When hexagonal zirconium trichloride (ZrCl3) (space group P6_3/mcm) is calculated with MS2, the volume is 29.8 Å³/atom. As measured, ZrCl3 (C2/m) has a volume of 40.84 Å³/atom (diffraction).

When orthorhombic BiCa4Se2 (space group Cmcm) is calculated with r2SCAN+rVV10, the volume is 29.7 Å³/atom.

We ran r2SCAN+rVV10 on Ca5P3 (space group I4/mcm) and found that its volume is 24.7 Å³/atom.

We ran DFT (r2SCAN) on tetragonal AlMn6Ge (space group P4/mmm) and found that its volume is 13.1 Å³/atom.

We ran DFT (r2SCAN) on orthorhombic Ru5NiV6 (space group Imm2) and found that its volume is 13.2 Å³/atom.

We ran r2SCAN+rVV10 on monoclinic K6Br5 (space group C2/m) and found that its volume is 38.4 Å³/atom.

When triclinic Y10CsC4I18 (space group P-1) is calculated with r2SCAN+rVV10, the volume is 33.8 Å³/atom. As measured, it has a volume of 33.86 Å³/atom (diffraction).

We ran r2SCAN+rVV10 on La4SnP2 (space group Cmcm) and found that its volume is 31.4 Å³/atom.

We ran DFT (r2SCAN) on tetragonal U2N2Te (space group I4/mmm) and found that its volume is 19.6 Å³/atom. Experimentally, it has a volume of 19.80 Å³/atom (diffraction).

We ran DFT (r2SCAN) on B2 MgLa and found that its volume is 31.6 Å³/atom. In the lab, MgLa (Pm-3m) shows a volume of 31.17 Å³/atom (diffraction).

When orthorhombic Sc3PN (space group Cmcm) is calculated with DFT (r2SCAN), the volume is 15.7 Å³/atom.

When La2ZnGe (space group P21/m) is calculated with DFT (r2SCAN), the volume is 27.4 Å³/atom.

When Zr4PtGa (space group P4/mcc) is calculated with DFT (r2SCAN), the volume is 20.4 Å³/atom.

We ran DFT (r2SCAN) on tetragonal BaFeCm2S5 (space group I4cm) and found that its volume is 22.7 Å³/atom.

When monoclinic Rh2Ni3Cr (space group C2/m) is calculated with DFT (r2SCAN), the volume is 12.2 Å³/atom.

We ran DFT (r2SCAN) on orthorhombic NbTiZr (space group I2_12_12_1) and found that its volume is 19.8 Å³/atom.